Simulation summary

orthorhombic S3Sr [Aea2] was studied in HISS, where its calculated minimum direct band gap equals 2.625 eV.
tetragonal Pb4SSe4Sn(100) [I4/m] (9.5 Å film) was studied in HSE06 hybrid DFT, where its calculated minimum direct band gap equals 1.430 eV.
Within rVV10, a 2D form of tetragonal CrCu2Se4 [I-42m] (1 layer) (remark: doubtful: the gap is so narrow that the bands may be crossed or inverted) is found to have a calculated minimum direct band gap of 0.480 eV.
monoclinic AgGaS3Zn [Cm] was studied in HSE06 hybrid DFT, where its calculated minimum direct band gap equals 1.931 eV.
monoclinic AlGa4P3Sb2 [Cm] was studied in DFT (PBEsol), where its calculated minimum direct band gap equals 0.604 eV.
Within HSE06+D3, ZnB2C8N8 [P-3m1] is found to have a calculated minimum direct band gap of 7.571 eV.
A 2D form of monoclinic ordered PtS0.75Se1.25 [Cm] (2 layers) was studied in rVV10, where its calculated minimum direct band gap equals 0.692 eV.
CdHg2S3 [Cc] was studied in HISS+SOC, where its calculated minimum direct band gap equals 1.341 eV.
A sheet of Pt2SSe2Te [P21] (3 layers) was studied in HSE12+SOC, where its calculated minimum direct band gap equals 1.736 eV.
Within r²SCAN+D3(BJ), a 2D form of monoclinic HfTe5 [Cm] (2 layers) is found to have a calculated minimum direct band gap of 0.597 eV. As measured, bulk HfTe5 (Cmcm) has a band gap of 0.03 eV (single crystal, 185 K, ARPES).
monoclinic AgO2Rb(100) [C2/c] (13.1 Å film) was studied in HSE06 hybrid DFT, where its calculated minimum direct band gap equals 2.724 eV.
Within HSE06 hybrid DFT, monoclinic AlAsCa2Ge(010) [P21/m] (8.5 Å film) is found to have a calculated minimum direct band gap of 0.902 eV.
Within HISS, the (11-20) surface of Sn4GeTe5 [R-3m] (6.6 Å film) (remark: doubtful: the cells may differ in a second way, such as a distortion that only some of them made, so their differences needn't come from the stated change) is found to have a calculated minimum direct band gap of 0.449 eV.
Within PBEsol+D3(BJ), thortveitite-type As2Ca2O7(110) [C2/m] (11.1 Å film) (remark: doubtful: the cells may differ in a second way, such as a distortion that only some of them made, so their differences needn't come from the stated change) is found to have a calculated minimum direct band gap of 3.802 eV.
monoclinic AsCs2Tl [P21/m] was studied in HSE06 hybrid DFT, where its calculated minimum direct band gap equals 0.473 eV.
orthorhombic CdKSnTe4Tl(001) [I222] (12.7 Å film) was studied in HSE06 hybrid DFT, where its calculated minimum direct band gap equals 1.940 eV.
A sheet of Y2GeCl2 [R-3m] (3 layers) was studied in HSE12s, where its calculated minimum direct band gap equals 0.999 eV.
Within HSE06 hybrid DFT, rhombohedral Br3InSn [R-3] is found to have a calculated minimum direct band gap of 2.642 eV and a directional harmonic mean hole mass ⟨1/mh*⟩⁻¹ of 0.546 m_0.
Within mBEEF, a 2D form of trigonal BiFS [P3m1] (3 layers) is found to have a calculated minimum direct band gap of 0.462 eV.
A (010) film of ScBiS2 (about 7 Å thick ({11-20} on the underlying hexagonal axes)) was studied in HSE06 hybrid DFT (remark: doubtful), where its calculated minimum direct band gap equals 0.574 eV.
tetragonal HgLi2Se4Si [I-42m] was studied in HSE12, where its calculated minimum direct band gap equals 2.628 eV.
Within HSE12s, cubic Ca2H6Ru(111) [Fm-3m] (4.1 Å film) is found to have a calculated minimum direct band gap of 3.900 eV.
Within rMS-RPBEl, the (010) surface of AgCdGaTe3 [Cm] (6.7 Å film) is found to have a calculated minimum direct band gap of 1.375 eV.
Within HSEsol, beta-AlH4Li(001) (10.4 Å film) is found to have a calculated minimum direct band gap of 5.310 eV.
Within rVV10, a 2D form of monoclinic Al2S2Se [C2/m] (1 layer) is found to have a calculated minimum direct band gap of 2.495 eV.
hexagonal Ca2GeSiZn2(11-20) [P-6m2] (4.2 Å film) was studied in r2SCAN meta-GGA, where its calculated minimum direct band gap equals 0.224 eV.
Within GW (G0W0 from r²SCAN), monoclinic As3Ba(001) [P21/c] (8.5 Å film) is found to have a calculated minimum direct band gap of 1.312 eV.
tetragonal C2Mg(100) [P42/mnm] (11.8 Å film) was studied in GW (G0W0 from r²SCAN), where its calculated minimum direct band gap equals 5.247 eV.
tetragonal Ba2H2Te [I4/mmm] was studied in r2SCAN meta-GGA, where its calculated minimum direct band gap equals 2.073 eV.
The (110) surface of Pb2Sn2SSe3 [P4mm] (9.0 Å film) was studied in DFT-LDA, where its calculated minimum direct band gap equals 0.559 eV.
Within HSE06 hybrid DFT, rhombohedral MgPb3S5Sn [R3m] is found to have a calculated minimum direct band gap of 0.781 eV.
Within r2SCAN meta-GGA, monoclinic ordered In2S1.5Se1.5 [C2] is found to have a calculated minimum direct band gap of 0.439 eV.